Calculated properties

compound; space group; system; functional; result; observed
ordered InSb0.8As0.2; R3m, #160; uniaxially strained by +3% along [0001], zero transverse strain; PET-OMat-S (machine-learned potential); "energy relative to the unstrained structure 7.096 meV per atom; longitudinal stress in uniaxial tension (+) or compression (−) 2.121 GPa"; -
In5AlP6; P3m1, #156; -; GFN1-xTB (tight binding); compression modulus 68 GPa; -
antiperovskite Y3InC; -; +1.2% (110) biaxial strain; DFT (PBEsol); "energy relative to the unstrained structure 3.595 meV per atom; half-trace of the in-plane stress tensor (compression negative) 2.236 GPa"; -
1T-HfSe2; -; -; HSE06 hybrid DFT; calculated band gap 0.92 eV; band gap = 1.24 eV (300 K, transmittance and thermoreflectance)
Pt; -; -; DFT (PBEsol); compression modulus 283 GPa; bulk modulus = 278.3 GPa (300 K)
NaLiSbNbS6; R3, #146; ε_[0001] = +1.5%, uniaxial; DFT (PBE); mean lateral strain ε_lat -0.083 %; -
VZr4Ti3Si8; Pm, #6; -; DFT (PBE); V/N 16.2 Å³/atom; -
Ti5Se4; I4/m, #87; +1.5% (001) biaxial strain; r2SCAN meta-GGA; "length of lattice vector a 9.825 Å; lattice constant c 3.466 Å; ρ_calc 5.512 g cm⁻³; avg. NN distance r_NN 2.603 Å; distance from titanium to the closest atom in its first coordination shell 2.590 Å; distance from Ti to its farthest first-shell neighbor 2.866 Å"; -
GeSi2O6; C222, #21; +1% (001) biaxial strain; DFT (PBE); V/N 15.0 Å³/atom; -
Cd4NiSe5; R3m, #160; pressurized to 2 GPa; MACE-MPA-0 (machine-learned potential); V/N 26.6 Å³/atom; -
Co2PdNi2; R-3m, #166; pressurized to 5 GPa; r2SCAN meta-GGA; "electronic DOS in a window of about ±0.2 eV centered on the Fermi energy 1.065 states/eV per atom; spin polarization ratio near the Fermi energy -73.87 %; maximum local spin moment 1.987 μ_B"; -
PbCl2; -; isolated sheet, in the PbBr2 lattice; DFT (PBE); calculated band gap 3.00 eV; -